Calculated properties

GeC (space group R3m); r²SCAN+rVV10; volume per atom 12 Å3/atom
CdZnO2 (space group P-4m2), -1.5% strain applied along the [100] axis; revPBE+D3; volume per atom 15 Å3/atom
Ba3ZrTi2O9 (space group Pmm2), -1.6% strain applied along the [010] axis; rigid-ion Morse (force field) (remark: doubtful); volume per atom 13 Å3/atom
kesterite-type Cu2ZnSnSe4; GGA-PBEsol; volume per atom 23 Å3/atom [experiment: Cu2ZnSnSe4 (I-42m): volume 22.93 Å³/atom (diffraction)]
wurtzite CdSe (space group P63mc), +1.6% biaxial strain in the (11-20) plane; bond-order (force field); volume per atom 28 Å3/atom [experiment: unstrained CdSe (P63mc): volume 28.05 Å³/atom (diffraction)]
InGaAlN3 (space group Cc), -0.8% strain applied along the [010] axis; GGA-PBE; volume per atom 13 Å3/atom
Nb3V2CN4 (space group Amm2); PET-MAD-S 1.6 (machine-learned potential); volume per atom 10 Å3/atom
YScInN3 (space group P3m1); AM05; volume per atom 13 Å3/atom
Te4Se5 (space group P1), +1.5% biaxial strain in the (100) plane; GGA-PBEsol; volume per atom 28 Å3/atom
Pb2NbZrO6 (space group P4/mmm); SevenNet-l3i5 (machine-learned potential); volume per atom 14 Å3/atom
1T-TiTe2 (space group P-3m1), biaxial ε_∥ = -1.6%, (0001) plane; r²SCAN+D3(BJ); volume per atom 26 Å3/atom [experiment: unstrained TiTe2 (P-3m1): volume 26.76 Å³/atom (diffraction)]
TaNbO5 (space group Pm), +0.75% strain applied along the [001] axis; CHGNet 0.3.0+D3(BJ) (machine-learned potential); volume per atom 14 Å3/atom
beta-TaRu; MACE-MPA-0 (machine-learned potential); volume per atom 16 Å3/atom [experiment: volume 16.19 Å³/atom (diffraction)]
GdFe2Ge2 (space group I4/mmm); GGA-PBEsol; volume per atom 16 Å3/atom
Sr2TiCrO6 (space group P4/mmm), -0.75% biaxial strain in the (001) plane; GGA-PBE; volume per atom 12 Å3/atom
CoNi2Cu4 (space group Imm2), +0.75% strain applied along the [010] axis; GGA-PBE; volume per atom 12 Å3/atom